Simulation summary

compound, symmetry, method, result, experiment
CdNaP, "Pnma, No. 62", optB86b-vdW, enthalpy of formation -0.36 eV/atom, -
LiTl2VO4, Cmc21, r²SCAN+rVV10, V/N 16.0 Å3/atom, -
Zn3Rh2Sc, "P-3m1, No. 164", DFT-r2SCAN, magnetic moment per atom 0.00 μB per atom, -
β-Ca3N2, -, DFT-r2SCAN, shear modulus 41 GPa; Young's modulus (Y) 105 GPa, -
HgNaSe, "C2/m, No. 12", DFT-r2SCAN, high-frequency relative permittivity 5.79; lowest optical phonon frequency ω_opt(Γ) 44 cm⁻¹; top of the phonon spectrum at Γ with the LO–TO correction applied 230 cm⁻¹, -
La4Rh3, I-43d, "a learned potential, at 300 K with vibrations, on a structure that the potential relaxed and DFT didn't", "finite-temperature volume V at room temperature (MLIP, vibrations included) 25.67 Å3/atom", volume = 25.70 Å³/atom (diffraction)
ThLa2B6C3, "R-3m, No. 166", r²SCAN+rVV10, magnetic moment per atom 0.00 μB per atom, -
BaHI, "P4/nmm, No. 129", DFT-r2SCAN, density ρ 5.01 g/cm3; E_hull (compound itself excluded from the hull) -45 meV per atom; E_coh 3.32 eV/atom, "density = 4.8 g/cm³ (PbClF type, 298 K)"
Al5Ni, "I4/mcm, No. 140", DFT-r2SCAN, "lowest principal value of ρe-ph at room temperature from the r2SCAN functional 9.87 μΩ-cm; ratio of the largest to the smallest principal resistivity calculated with r2SCAN 1.92; Ziman resistivity ρe-ph at T = 77 K 1.54 μΩ-cm; temperature coefficient of the phonon-limited resistivity at room temperature in r2SCAN 0.396 % per K; electron transport lifetime τtr at room temperature (Drude model, r2SCAN) 16.7 fs; ħω_p (r²SCAN) 4.50 eV", -
CuAgSe, "Cmme, No. 67", DFT-HSE06, theoretical minimum vertical gap between the valence and conduction bands 2.14 eV; density ρ 5.68 g/cm3, CuAgSe (eucairite): density = 7.7 g/cm³
SrS3, "Pmmn, No. 59", DFT-r2SCAN, enthalpy of formation -1.08 eV/atom, -
Rh2Os2Li, "R-3m, No. 166", DFT-r2SCAN, enthalpy of formation -0.03 eV/atom, -